Simulation summary

orthorhombic indium(II) selenide (InSe) [Pnnm, No. 58] by r2SCAN -> density 5.812 g/cm3, average distance from each atom to its closest neighbor 2.649 Å, unit-cell parameter a 4.843 Å, cell length b 11.05 Å, c 4.140 Å, ⟨dNN⟩ (Se site, 3-fold coordination) 2.676 Å; vs measured: InSe (rhombohedral, R3m): density = 5.53 g/cm³
BaVF6 [R-3m] by r2SCAN -> density 4.465 g/cm3, average distance from each atom to its closest neighbor 1.961 Å, unit-cell parameter a 7.402 Å, c 7.108 Å, ⟨dNN⟩ (V site, 6-fold coordination) 1.844 Å
trigonal FeSc₅S₆ [P-31m, No. 162] by PBEsol (remark: not the ground state) -> density 3.908 g/cm3, average distance from each atom to its closest neighbor 2.540 Å, unit-cell parameter a 6.073 Å, c 6.291 Å, ⟨dNN⟩ (S site, 6-fold coordination) 2.564 Å
tetragonal AgPtZr₄ [P4/mmm, No. 123] by r2SCAN -> density 8.931 g/cm3, average distance from each atom to its closest neighbor 2.952 Å, unit-cell parameter a 3.332 Å, c 11.18 Å, ⟨dNN⟩ (Pt site, 12-fold coordination) 3.034 Å
Ca3SnTe4 [I-42m] by r2SCAN -> density 3.482 g/cm3, average distance from each atom to its closest neighbor 3.069 Å, unit-cell parameter a 7.089 Å, c 14.22 Å, ⟨dNN⟩ (Ca site, 4-fold coordination) 3.066 Å
monoclinic CdCu₂GeTe₂Se₂ [C2, No. 5] by r2SCAN -> density 5.840 g/cm3, average distance from each atom to its closest neighbor 2.489 Å, unit-cell parameter a 12.91 Å, cell length b 5.984 Å, c 5.971 Å, β angle of the conventional unit cell 116.6 deg
LiTlCd2F4Cl2 [I4mm], at 1 GPa by r2SCAN -> density 4.861 g/cm3, average distance from each atom to its closest neighbor 2.231 Å, ⟨dNN⟩ (Li site, 4-fold coordination) 1.964 Å
rhombohedral CdPd₂La [R-3m, No. 166] by r2SCAN -> density 8.715 g/cm3, average distance from each atom to its closest neighbor 2.822 Å, unit-cell parameter a 4.645 Å, c 14.20 Å, ⟨dNN⟩ (Cd site, 6-fold coordination) 2.758 Å
hexagonal Zn₂Sb [P6₃/mmc, No. 194] by PBEsol -> density 7.136 g/cm3, average distance from each atom to its closest neighbor 2.664 Å, unit-cell parameter a 4.135 Å, c 7.938 Å, ⟨dNN⟩ (Zn site, 7-fold coordination) 2.737 Å
monoclinic HgLiI₃ [C2/m, No. 12] by r2SCAN -> density 5.363 g/cm3, average distance from each atom to its closest neighbor 2.833 Å, unit-cell parameter a 19.07 Å, cell length b 4.482 Å, c 8.726 Å, β angle of the conventional unit cell 102.4 deg
monoclinic gallium monobromide (GaBr) [C2/m, No. 12] by rVV10 -> density 3.862 g/cm3, average distance from each atom to its closest neighbor 2.560 Å, unit-cell parameter a 9.034 Å, cell length b 4.710 Å, c 6.637 Å, β angle of the conventional unit cell 114.3 deg
monoclinic In₂S₂Se [Cc, No. 9] by r2SCAN (remark: doubtful: two programs disagree under PBEsol) -> density 4.389 g/cm3
Ce2Fe3CoP4 [C222] by PBEsol -> density 7.320 g/cm3, average distance from each atom to its closest neighbor 2.338 Å, unit-cell parameter a 5.277 Å, cell length b 10.27 Å, c 5.277 Å, average distance d_avg from Fe to the 4 nearest atoms 2.175 Å
tetragonal RuVHf₂ [P4/mmm, No. 123] by r2SCAN (remark: not the ground state) -> density 11.95 g/cm3, average distance from each atom to its closest neighbor 2.832 Å, unit-cell parameter a 3.286 Å, c 6.548 Å, ⟨dNN⟩ (V site, 8-fold coordination) 2.863 Å
orthorhombic Al₃Co₆Cr₂V [Immm, No. 71] by r2SCAN -> density 7.091 g/cm3, average distance from each atom to its closest neighbor 2.445 Å, unit-cell parameter a 4.017 Å, cell length b 5.702 Å, c 12.05 Å, average distance d_avg from Cr to the 8 nearest atoms 2.477 Å
Al2TeSe [R3m] by r2SCAN+D3(BJ) -> density 3.863 g/cm3, average distance from each atom to its closest neighbor 2.544 Å, unit-cell parameter a 3.913 Å, c 25.34 Å, ⟨dNN⟩ (Al site, 4-fold coordination) 2.561 Å
PbMg2CdTeSSe2 [P1] by r2SCAN -> density 4.812 g/cm3, average distance from each atom to its closest neighbor 2.607 Å, unit-cell parameter a 6.129 Å, cell length b 6.179 Å, c 6.306 Å, average distance d_avg from Cd to the 4 nearest atoms 2.692 Å
CsSrInI6 [P312] by r2SCAN -> density 3.789 g/cm3, average distance from each atom to its closest neighbor 3.090 Å, unit-cell parameter a 8.091 Å, c 8.478 Å, first-shell ⟨d⟩ at the I site 2.951 Å
Li4Te3S [P1] by r2SCAN -> density 3.639 g/cm3, average distance from each atom to its closest neighbor 2.616 Å, unit-cell parameter a 4.775 Å, cell length b 6.308 Å, c 6.936 Å, average nearest-neighbor distance for sulfur atoms 2.490 Å
orthorhombic Ga₃NAs₂ [Imm2, No. 44] by r2SCAN -> density 5.641 g/cm3, average distance from each atom to its closest neighbor 2.134 Å, unit-cell parameter a 3.736 Å, cell length b 11.26 Å, c 5.220 Å, first-shell ⟨d⟩ at the Ga site 2.039 Å
orthorhombic ordered Hf₀.₅Ti₀.₅Ni₃ [Cmmm, No. 65] by r2SCAN -> density 9.944 g/cm3, average distance from each atom to its closest neighbor 2.522 Å, unit-cell parameter a 5.128 Å, cell length b 7.326 Å, c 5.143 Å, ⟨dNN⟩ (Hf site, 12-fold coordination) 2.590 Å
rhombohedral PbNa₂Se₂O₈ [R-3m, No. 166] by r2SCAN -> density 5.041 g/cm3, average distance from each atom to its closest neighbor 1.842 Å, unit-cell parameter a 5.579 Å, c 19.76 Å, ⟨dNN⟩ (Na site, 10-fold coordination) 2.738 Å
rhombohedral AgCo₃Ca₂ [R-3m, No. 166] by r2SCAN -> density 5.816 g/cm3, average distance from each atom to its closest neighbor 2.726 Å, unit-cell parameter a 5.057 Å, c 14.11 Å, ⟨dNN⟩ (Ag site, 12-fold coordination) 2.884 Å
trigonal ordered Hg₀.₂₅Zn₀.₇₅S₀.₂₅Se₀.₇₅ [P3m1, No. 156] by HSE06 -> density 5.803 g/cm3, average distance from each atom to its closest neighbor 2.454 Å, unit-cell parameter a 4.051 Å, c 13.40 Å, ⟨dNN⟩ (Hg site, 4-fold coordination) 2.618 Å
tetragonal AuNb [P4/nmm, No. 129] by r2SCAN -> density 13.61 g/cm3, average distance from each atom to its closest neighbor 2.857 Å, unit-cell parameter a 2.857 Å, c 8.666 Å, ⟨dNN⟩ (Nb site, 12-fold coordination) 2.935 Å
trigonal Sn₃HfS₄Se₄ [P3m1, No. 156] by r2SCAN+D3(BJ) -> density 5.495 g/cm3, average distance from each atom to its closest neighbor 2.591 Å, unit-cell parameter a 7.483 Å, c 6.099 Å, ⟨dNN⟩ (Hf site, 6-fold coordination) 2.632 Å
monoclinic BaPAs [P2₁/m, No. 11] by r2SCAN -> density 4.844 g/cm3, average distance from each atom to its closest neighbor 2.664 Å, unit-cell parameter a 4.954 Å, cell length b 3.789 Å, c 8.927 Å, β angle of the conventional unit cell 95.60 deg
HfPd2 [I4/mmm] by r2SCAN -> density 12.87 g/cm3, average distance from each atom to its closest neighbor 2.788 Å, unit-cell parameter a 3.405 Å, c 8.712 Å, ⟨dNN⟩ (Hf site, 14-fold coordination) 2.988 Å; vs measured: a = 3.399, c = 8.658 Å (MoSi2 type)
tetragonal ordered CuSn₀.₅Ge₀.₅P₂ [I-4, No. 82] by r2SCAN -> density 4.641 g/cm3, average distance from each atom to its closest neighbor 2.301 Å, unit-cell parameter a 5.414 Å, c 10.80 Å, ⟨dNN⟩ (Ge site, 4-fold coordination) 2.345 Å
tetragonal CdBa₄ [I4/m, No. 87] by r2SCAN -> density 4.085 g/cm3, average distance from each atom to its closest neighbor 3.621 Å, unit-cell parameter a 11.14 Å, c 4.333 Å, ⟨dNN⟩ (Cd site, 8-fold coordination) 3.621 Å
triclinic AlGa₄As₄N [P1, No. 1] by r2SCAN -> density 5.198 g/cm3, average distance from each atom to its closest neighbor 2.199 Å, unit-cell parameter a 5.419 Å, cell length b 6.616 Å, c 6.625 Å, average distance d_avg from N to the 4 nearest atoms 1.991 Å
orthorhombic Rh₅V₃ [Amm2, No. 38] by r2SCAN -> density 10.32 g/cm3, average distance from each atom to its closest neighbor 2.616 Å, unit-cell parameter a 4.291 Å, cell length b 5.395 Å, c 9.274 Å, ⟨dNN⟩ (V site, 12-fold coordination) 2.666 Å; vs measured: a = 4.32, b = 5.42, c = 9.276 Å (on the paper's own axes)